Simulation summary

- Sr6ScGa(BO3)6 (space group R-3): r2SCAN meta-GGA mean atomic volume 11.9 A^3/atom
- platinum pernitride (space group Pa-3): r2SCAN+rVV10 mean atomic volume 9.3 A^3/atom
- WO(SO4)2 (space group P21/c): r2SCAN meta-GGA mean atomic volume 14.6 A^3/atom; vs experiment: volume 13.77 Å³/atom (153 K, diffraction)
- Y<sub>5</sub>ScN<sub>6</sub> (space group C2/m): r2SCAN+rVV10 mean atomic volume 14.0 A^3/atom